formula  symmetry  method  remark  result  experiment
Ti2K2O5  C2/m  SCAN+rVV10  -  theoretical band gap Eg 3.79 eV  -
NbHf3Se8  P-6m2  DFT-LDA  doubtful: it includes the strain energy of another functional's geometry  enthalpy of formation -1.07 eV/atom  -
GeBi2Te4  I-4m2  DFT (PBEsol)  -  enthalpy of formation -0.05 eV/atom  GeBi2Te4 (alloy, R-3m): formation enthalpy -114 kJ/mol (quantitative DTA)
Cu6PtGe  P-6m2  DFT (PBEsol)  -  cell volume per atom 12.3 Å3/atom  -
Cd2GeO4  I4/mmm  DFT-LDA  doubtful: it includes the strain energy of another functional's geometry  enthalpy of formation -1.43 eV/atom  -
VGaBa2O6  Fm-3m  vdW-DF-C09  -  cell volume per atom 12.3 Å3/atom  -
YScN2  C2/m  r2SCAN meta-GGA  -  theoretical band gap Eg 0.47 eV  -
ZnAg2F4  I4/mmm  G0W0+BSE  -  EB of the lowest-lying direct exciton 1.017 eV; energy of the lowest optically active exciton 3.867 eV; refractive index n at 589 nm with electron-hole interaction 1.656  -
AlGa2BiN4  Ama2  revPBE0  -  theoretical band gap Eg 1.69 eV  -
C12H14N4O6Zn  P-1  r2SCAN+D3(BJ)  -  me* 1.77 m_0  -
Ag7W  I4/mmm  r2SCAN meta-GGA  doubtful: it includes the strain energy of another functional's geometry  enthalpy of formation 0.49 eV/atom  -
Cu4KAs3  P4/mmm  optPBE-vdW  -  enthalpy of formation -0.10 eV/atom  -